{"compound": "CdZnO2", "space_group": "R3m, no. 160", "method": "GGA-PBE", "a [Å]": 3.428, "c lattice constant [Å]": 17.23, "density [g/cm3]": 5.963, "average nearest-neighbour interatomic distance [Å]": 2.049}
{"compound": "InGaO3", "space_group": "R32, no. 155", "system": "+1% biaxial strain in the (0001) plane", "method": "DFT-LDA", "electron effective mass m* [m₀]": 0.18}
{"compound": "Cs5NaSe3", "space_group": "P-62m, no. 189", "system": "on the lattice of Rb5NaSe3", "method": "HSE06@PBE", "calculated Eg (direct) [eV]": 2.193}
{"compound": "BeCd2MgSe4", "space_group": "Pmm2, no. 25", "method": "PET-OMat-S (machine-learned potential)", "enthalpy of formation [eV per atom]": -0.78}
{"compound": "RbLiS", "space_group": "P6_3/mmc, no. 194", "method": "GGA-PBEsol", "enthalpy of formation [eV per atom]": -1.17}
{"compound": "elemental rhodium", "method": "DFT-LDA", "DOS within ~0.2 eV of EF [states/eV per atom]": 1.226, "average band velocity magnitude at EF [10⁵ m/s]": 6.393, "G_VRH [GPa]": 187.3, "isotropic Young's modulus in the Voigt–Reuss–Hill (VRH) scheme [GPa]": 470.9, "C11 [GPa]": 506.8, "C12 [GPa]": 231.2, "observed": "shear modulus = 150 GPa (fcc), Young's modulus = 379 GPa (fcc), C11 = 413 GPa (fcc, 300 K), C12 = 194 GPa (single crystal)"}
{"compound": "PbSiC2", "space_group": "P3m1, no. 156", "method": "DFT-LDA", "volume [Å^3/atom]": 13.8}
{"compound": "CrGa4", "space_group": "Im-3m", "method": "GGA-PBEsol", "DOS within ~0.4 eV of EF [states/eV per atom]": 0.139}
{"compound": "ZnZr2NiIn", "space_group": "Cmmm", "system": "at 2.5 GPa", "method": "PET-OMAD-S (machine-learned potential)", "volume [Å^3/atom]": 17.3}
{"compound": "Al2SiO5", "space_group": "C2/c", "method": "r²SCAN", "calculated bandgap [eV]": 6.90, "observed": "Al2SiO5 (Pnma): band gap = 9.1 eV (single crystal, XPS valence edge plus core-level electron energy loss onset)"}
{"compound": "InScSTe2", "system": "sheet", "method": "PET-OMAD-S (machine-learned potential)", "lowest q = 0 optical phonon frequency ν_opt (minus sign if imaginary) [cm-1]": 27.67}
{"compound": "GeSi3O8", "space_group": "P-4, no. 81", "system": "+2.4% biaxial strain in the (001) plane, other dimensions held", "method": "GGA-PBE", "electron effective mass m* [m₀]": 1.07}